1. CrCuS₂ [#160], +2% biaxial strain in the (0001) plane: r²SCAN net spin moment 0.75 μB/atom
2. InGaFe₆ [#123], at 10 GPa: r²SCAN net spin moment 1.80 μB/atom
3. Fe₂O₃ [#167], +2% biaxial strain in the (0001) plane: PBEsol net spin moment 0.40 μB/atom [measured: unstrained Fe2O3 (γ, spinel with vacant octahedral sites, Fd-3m): saturation moment per atom 0.495 μB (per Fe8/3O4 formula unit)]
4. Pt7Ni [P2/m], -1% biaxial strain in the (001) plane: PBEsol net spin moment 0.19 μB/atom
5. CoNaCs₂F₆ [#225], -0.5% uniaxial strain along [111]: PBE net spin moment 0.40 μB/atom
6. Fe₆LiGe₄ [#166], -0.75% biaxial strain in the (0001) plane: PBEsol net spin moment 0.84 μB/atom
7. Al₂Fe₂CaO₇ [#167]: r²SCAN net spin moment 0.00 μB/atom
8. fct PtFe, +0.5% biaxial strain in the (001) plane: SCAN net spin moment 1.76 μB/atom [measured: unstrained PtFe (P4/mmm): net moment 1.7 μB/atom]
9. MnS [#194], on the lattice of MnSe: LDA net spin moment 0.00 μB/atom
10. Cu₃AgCo₂ [#6]: PBEsol net spin moment 0.51 μB/atom
11. Fe₃GaO₆ [#146]: PBE+U net spin moment 0.50 μB/atom
12. Fe2Co2Pd3Ni [P2/m], -1.6% biaxial strain in the (001) plane: WC net spin moment 1.40 μB/atom
13. Sr4VCr6O16 [Imm2]: PBE+U net spin moment 0.04 μB/atom
14. Sn₄Mn₃SrO₁₂ [#204]: PBE+U net spin moment 0.25 μB/atom
15. Hg2Mn4Se5Te [P3m1]: HSE06 net spin moment 1.67 μB/atom
16. MnLiO₂ [#70], -2.25% biaxial strain in the (001) plane: RPBE net spin moment 0.00 μB/atom
17. Ni₅Co₅B₂ [#216]: PBE net spin moment 0.68 μB/atom
18. CoCd₃Se₂S₂ [#38], spins alternating (100) planes: PBE net spin moment 0.00 μB/atom
19. Li4Ti3Cr2O12 [P-1]: PBE+U net spin moment 0.19 μB/atom
20. MnFeCo2Ni4 [Pmm2], -1% uniaxial strain along [100]: PBEsol net spin moment 1.40 μB/atom
21. B2 AlFe: PBEsol net spin moment 0.36 μB/atom
22. VRbF₃ [#194]: PBE net spin moment 0.60 μB/atom
23. Pd₂NdSi₂ [#139], +1.6% biaxial strain in the (001) plane: PBEsol (remark: doubtful: the run may have ended in a false, metastable or unconverged electronic or spin state) net spin moment 0.68 μB/atom
24. FeGdO₃ [#62]: PBE+U net spin moment 0.00 μB/atom [measured: saturation moment per atom 0.0098 μB (orthoferrite, in a saturating field, weak ferromagnetic moment of canted antiferromagnet)]
25. FeNaKF₄ [#107]: PBEsol net spin moment 0.00 μB/atom
26. AlV₂O₅ [#63]: r²SCAN net spin moment 0.38 μB/atom
27. NiCoFe₂ [#10]: LDA net spin moment 1.39 μB/atom
28. PdNi₂ [#187]: PW91 net spin moment 0.54 μB/atom
29. CaCu5-type LaCo5 [P6/mmm]: PBEsol net spin moment 1.15 μB/atom [measured: saturation moment per atom 1.18 μB (CaCu5 type)]
30. TmVO4 [I41/amd], +1% uniaxial strain along [110]: PBE net spin moment 0.33 μB/atom
31. Fe6Co5Ni [Pmmm], -0.8% uniaxial strain along [010]: PBE net spin moment 2.18 μB/atom
32. VZr₅N₆ [#12]: optB88-vdW net spin moment 0.14 μB/atom